Computed values

tetragonal NdScSi (#139)
functional: PBEsol
remark: doubtful
electronic DOS in a window of about ±0.2 eV centered on the Fermi energy: 5.214 states/eV per atom
spin polarisation of the electronic states near the Fermi level: 91.95 %

hexagonal Cu₇Al (#187)
functional: MS0
remark: doubtful
electronic DOS in a window of about ±0.2 eV centered on the Fermi energy: 0.239 states/eV per atom

rhombohedral CaYB₂O₆ (#148), same cell size and shape as BaYB₂O₆
functional: BLYP
remark: doubtful: the average over energy may be far from the value at the Fermi level itself, and can even change the other way
electronic DOS in a window of about ±0.2 eV centered on the Fermi energy: 0.838 states/eV per atom

PdRh3 (P-6m2)
functional: LDA
electronic DOS in a window of about ±0.2 eV centered on the Fermi energy: 1.768 states/eV per atom
⟨vF⟩: 3.112 10⁵ m/s

orthorhombic FeAl (iron monoaluminide) (#74), 6 GPa
functional: PBEsol
electronic DOS in a window of about ±0.2 eV centered on the Fermi energy: 0.791 states/eV per atom
⟨vF⟩: 1.785 10⁵ m/s
largest single-site spin moment (m_max): 0.000 μB
measured: FeAl (Pm-3m) at ambient pressure: ordered moment = 0 μB (for Fe)

trigonal NbMo₂Se₂Te₄ (#156)
functional: r²SCAN+rVV10
electronic DOS in a window of about ±0.2 eV centered on the Fermi energy: 0.495 states/eV per atom

L21 MnPd₂In, 10 GPa
functional: LDA (VWN)
electronic DOS in a window of about ±0.2 eV centered on the Fermi energy: 0.489 states/eV per atom
⟨vF⟩: 6.535 10⁵ m/s
spin polarisation of the electronic states near the Fermi level: -24.45 %
largest single-site spin moment (m_max): 3.761 μB
measured: MnPd2In (cubic, Fm-3m) at ambient pressure: ordered moment = 4.3 μB (for Mn, 4.2 K)

tetragonal SrCaCu₂Si₂ (#99), same cell size and shape as SrCaIr₂Si₂
functional: HSE12s+SOC
electronic DOS in a window of about ±0.2 eV centered on the Fermi energy: 0.367 states/eV per atom

orthorhombic Ta₃W₂Nb (#35)
functional: LDA
electronic DOS in a window of about ±0.2 eV centered on the Fermi energy: 0.873 states/eV per atom

tetragonal Hf₂PdPt₃ (#99), same cell size and shape as Hf₂PdAu₃
functional: LDA
electronic DOS in a window of about ±0.2 eV centered on the Fermi energy: 0.562 states/eV per atom

tetragonal Ca₂IrCdC (#123)
functional: r2SCAN
electronic DOS in a window of about ±0.2 eV centered on the Fermi energy: 0.416 states/eV per atom

Zr2CO (R-3m)
functional: HISS+SOC
electronic DOS in a window of about ±0.2 eV centered on the Fermi energy: 0.212 states/eV per atom
⟨vF⟩: 7.830 10⁵ m/s

monoclinic Ti₂Ni₃ (#12), same cell size and shape as Ti₂Pt₃
functional: AM05
electronic DOS in a window of about ±0.2 eV centered on the Fermi energy: 1.171 states/eV per atom

cubic W₂CrFe (#225), same cell size and shape as Ta₂CrFe
functional: r2SCAN
electronic DOS in a window of about ±0.2 eV centered on the Fermi energy: 0.527 states/eV per atom
spin polarisation of the electronic states near the Fermi level: 5.07 %
largest single-site spin moment (m_max): 2.339 μB

monoclinic W₃CuAl₂ (#10)
functional: HSE06
electronic DOS in a window of about ±0.2 eV centered on the Fermi energy: 0.434 states/eV per atom

AgAuIn4 (P4/mmm), on the lattice of NiAuIn4
functional: HSE06
electronic DOS in a window of about ±0.2 eV centered on the Fermi energy: 0.310 states/eV per atom

trigonal Pt₃SeS₃Te₂ (#156), under biaxial strain of +2.4% in the (0001) plane
functional: optB88-vdW
electronic DOS in a window of about ±0.2 eV centered on the Fermi energy: 0.413 states/eV per atom

hexagonal TiRh₃ (#194)
functional: PBEsol
electronic DOS in a window of about ±0.2 eV centered on the Fermi energy: 0.846 states/eV per atom

tetragonal Ta₂Pt₂In (#139)
functional: r2SCAN
electronic DOS in a window of about ±0.2 eV centered on the Fermi energy: 0.381 states/eV per atom
free-carrier plasma energy averaged over all directions: 4.595 eV
ħω_p,ab: 5.130 eV
intraband plasma frequency ωp (E ∥ c): 3.270 eV
⟨ρλ⟩ (orientational average): 16.02 10⁻¹⁶ Ω m²
in-plane ρ0 × λ (⊥ c): 12.82 10⁻¹⁶ Ω m²

cubic Mo₃Ni (#223), same cell size and shape as Ta₃Ni
functional: PBEsol
electronic DOS in a window of about ±0.2 eV centered on the Fermi energy: 1.323 states/eV per atom
largest single-site spin moment (m_max): 0.000 μB

IrRh5Ni3 (P31m)
functional: r2SCAN
remark: doubtful: two programs disagree under PBEsol
electronic DOS in a window of about ±0.2 eV centered on the Fermi energy: 1.255 states/eV per atom

rhombohedral Mg₂Zn₃Al (#166), +1.6% biaxial strain parallel to (0001), zero out-of-plane strain
functional: AM05
electronic DOS in a window of about ±0.2 eV centered on the Fermi energy: 0.331 states/eV per atom

cubic ScAgCuIn (#216)
functional: BEEF-vdW
electronic DOS in a window of about ±0.2 eV centered on the Fermi energy: 0.415 states/eV per atom
⟨vF⟩: 5.727 10⁵ m/s

rhombohedral MoPd₄ (#166), under biaxial strain of +0.75% in the (0001) plane
functional: LDA
electronic DOS in a window of about ±0.2 eV centered on the Fermi energy: 1.338 states/eV per atom

A15 V3Ge (Pm-3n)
functional: HISS
electronic DOS in a window of about ±0.2 eV centered on the Fermi energy: 0.729 states/eV per atom

cubic ZrPtCoAl (#216)
functional: vdW-DF2
remark: not the ground state
electronic DOS in a window of about ±0.2 eV centered on the Fermi energy: 0.672 states/eV per atom
⟨vF⟩: 2.840 10⁵ m/s
spin polarisation of the electronic states near the Fermi level: -12.03 %
largest single-site spin moment (m_max): 1.386 μB

monoclinic Sb₃Al₂AsN₂P₂ (#8), same cell size and shape as In₃Al₂AsN₂P₂
functional: r2SCAN
electronic DOS in a window of about ±0.2 eV centered on the Fermi energy: 0.249 states/eV per atom

cubic Al₃Si (#221), same cell size and shape as Al₃Ge
functional: LDA
remark: doubtful
electronic DOS in a window of about ±0.2 eV centered on the Fermi energy: 0.446 states/eV per atom
⟨vF⟩: 10.13 10⁵ m/s

hexagonal LaAgCuAl₃ (#187)
functional: LAK
electronic DOS in a window of about ±0.2 eV centered on the Fermi energy: 0.264 states/eV per atom

L12 Ni₃Sn
functional: WC
electronic DOS in a window of about ±0.2 eV centered on the Fermi energy: 0.695 states/eV per atom
⟨vF⟩: 1.468 10⁵ m/s

monoclinic Ag₄AuSn (#5), -3.6% [001] uniaxial strain, lateral dimensions fixed
functional: PBEsol
electronic DOS in a window of about ±0.2 eV centered on the Fermi energy: 0.265 states/eV per atom
σ (uniaxial, tension positive): -7.003 GPa

orthorhombic GaBAsSb (#25), 6 GPa
functional: r2SCAN
electronic DOS in a window of about ±0.2 eV centered on the Fermi energy: 0.030 states/eV per atom